Simulation summary

Ba12Pd6Sn [No. 204] / DFT (r2SCAN) / formation energy from the elements: -0.49 eV/atom
Cs3Np2O7 [No. 11] / DFT (r2SCAN) / formation energy from the elements: -2.77 eV/atom
Sr4PaN4 [No. 12] / r2SCAN+rVV10 / formation energy from the elements: -1.24 eV/atom
SbSBr [No. 62] / revTPSS / formation energy from the elements: -0.48 eV/atom
TiOBr [Pmmn] / r2SCAN0 / formation energy from the elements: -2.64 eV/atom
monoclinic TiO / r2SCAN+U / formation energy from the elements: -2.60 eV/atom; vs measured: formation enthalpy = -542.6 kJ/mol (298 K, Kubaschewski thermochemical tables)
Y5Ta2C7 [No. 65] / DFT (r2SCAN) / formation energy from the elements: -0.54 eV/atom
RuVSe4 [P1] / r2SCAN+rVV10 / formation energy from the elements: -0.66 eV/atom
Ba2N [No. 12] / r2SCAN+rVV10 / formation energy from the elements: -0.64 eV/atom
MnRhSbO6 [C2/c] / r2SCAN+U / formation energy from the elements: -1.44 eV/atom
Sr5Sn2Sb [No. 140] / DFT (r2SCAN) / formation energy from the elements: -0.91 eV/atom
Ba3LaO4 [No. 31] / DFT (r2SCAN) / formation energy from the elements: -2.80 eV/atom
La2CuCoO6 [No. 14] / r2SCAN+U / formation energy from the elements: -2.41 eV/atom
Na6OsO6(O2) [No. 2] / DFT (r2SCAN) / formation energy from the elements: -1.46 eV/atom
C13H5Cl4N2S [No. 2] / r2SCAN+rVV10 / formation energy from the elements: 0.04 eV/atom
RbMnS2 [No. 15] / r2SCAN+rVV10 / formation energy from the elements: -1.14 eV/atom
Ba8PtS3I4 [R-3m] / r2SCAN+rVV10 / formation energy from the elements: -1.85 eV/atom
BaAlCr2O8 [P1] / r2SCAN+U / formation energy from the elements: -2.40 eV/atom
VCo3 [No. 194] / r2SCANh / formation energy from the elements: 0.04 eV/atom
Ca3Ge2 [No. 127] / DFT (r2SCAN) / formation energy from the elements: -0.66 eV/atom
K2PaPuO6 [No. 123] / DFT (r2SCAN) / formation energy from the elements: -3.07 eV/atom
InTa6Cl18 [R-3] / DFT (r2SCAN) / formation energy from the elements: -1.52 eV/atom
zircon-type ErVO4 / r2SCAN0 / formation energy from the elements: -3.34 eV/atom
Sr2La3Ti2O10 [No. 6] / r2SCAN+U / formation energy from the elements: -3.51 eV/atom
NiCo3Cr8S16 [No. 25] / DFT (r2SCAN) / formation energy from the elements: -0.93 eV/atom
Ba2ZnGa [No. 160] / r2SCAN+rVV10 / formation energy from the elements: -0.33 eV/atom
HoVO3 [No. 14] / r2SCAN+U / formation energy from the elements: -3.32 eV/atom
Rb6I5 [No. 12] / r2SCAN+rVV10 / formation energy from the elements: -1.52 eV/atom
Tl3Y3USe8 [No. 166] / r2SCAN+rVV10 / formation energy from the elements: -1.57 eV/atom
La4IrAg2 [C2/m] / DFT (r2SCAN) / formation energy from the elements: -0.40 eV/atom
RbNaPdAs [No. 11] / r2SCAN+rVV10 / formation energy from the elements: -0.43 eV/atom
spinel ZnFe2O4 [No. 227] / B3LYP / formation energy from the elements: -1.74 eV/atom; vs measured: formation enthalpy = -1188.1 kJ/mol, or -1.7591 eV/atom (franklinite, 298.15 K)